Computed values

When Cu2GeS3 (Cc) is measured, the formation enthalpy is -213.7 kJ/mol (298 K, EMF with Cu4RbCl3I2 solid electrolyte). With SevenNet-0 (machine-learned potential), we obtain for monoclinic Cu2GeS3 (Cc) a heat of formation of -0.33 eV atom⁻¹.

With PET-MAD-S 1.6 (machine-learned potential), we obtain for trigonal Pb$_{2}$CGe (P3m1) a heat of formation of 0.98 eV atom⁻¹.